Within DFT (PBEsol), L12 GaFe3 is found to have a bulk modulus of 189 GPa.

LaAg (Pm-3m) was studied in DFT (r2SCAN), where its bulk modulus equals 55 GPa. Experiment gives it a bulk modulus of 48.9 GPa (270 K, from measured elastic constants).

NiAg3 (Pm-3m) (on the lattice of PtAg3) was studied in DFT (PBEsol), where its bulk modulus equals 92 GPa.

Within SevenNet-l3i5 (machine-learned potential), TaTeF2 (#123) is found to have a bulk modulus of 87 GPa.